Calculated properties

[r²SCAN0] Sb5O7I in P21/c: volume = 20 Å³/atom; vs measured: volume 19.20 Å³/atom (diffraction)
[GGA-PBE] B2 YCu: volume = 21 Å³/atom